Simulation summary

compound  symmetry  theory  remark  result  measured
PbDyCuS3  Pnma, no. 62  r2SCAN  4f moments left out  total magnetic moment per atom 0.00 μ_B/atom  -
GaAl2N3  P3m1  HSE06  -  calculated bandgap 4.13 eV  GaAl2N3 (alloy, P63mc): band gap 4.87 eV (film, optical transmittance and reflectance)